rock-salt SrSe (Fm3̄m, no. 225) by vdW-DF-cx (remark: without LO-TO splitting) -> highest-frequency Γ mode without LO–TO splitting 139 cm-1 [experiment: zone-centre TO phonon = 141 cm⁻¹]
BaLa2ZnO5 (I4/mcm) by r2SCAN+D3 -> computed bandgap 3.58 eV [experiment: optical gap = 4.7 eV (roughly, from a Tauc plot for an indirect gap, at an unstated temperature, by diffuse reflectance, on a powder)]
chalcopyrite ZnSnAs₂ (I4̄2d, no. 122) by revPBE+D3 -> B0 62 GPa
rock-salt SrS (Fm-3m) by r2SCAN -> static k value 10.5 [experiment: static permittivity = 9.4]
GdScS₃ (Pnma, no. 62) by r2SCAN0 -> formation enthalpy -2.39 eV/atom
double perovskite Cs₂NaFeCl₆ (Fm3̄m, no. 225) by B3LYP -> formation enthalpy -1.77 eV/atom
CdCl2-type NiCl₂ by r2SCAN-L -> magnetization M 0.67 μB per atom
honeycomb Na₂IrO₃ by HSE06 -> volume per atom 11.2 A^3/atom
LaCoGe3 (I4mm) by PBE0 -> volume per atom 18.3 A^3/atom [experiment: volume = 18.67 Å³/atom (diffraction)]
Mg₁₀Si₃O₁₄(OH)₄ (Pnn2, no. 34) by HSEsol -> computed Eg^dir 7.19 eV
monazite-(Nd) (NdPO₄) by HSEsol -> formation enthalpy -3.23 eV/atom [experiment: formation enthalpy = -1965 kJ/mol (monazite, powder, 298.15 K, high temperature drop solution calorimetry)]
LiCa₃OsO₆ (R3̄c, no. 167) by r2SCAN+D4 -> formation enthalpy -2.55 eV/atom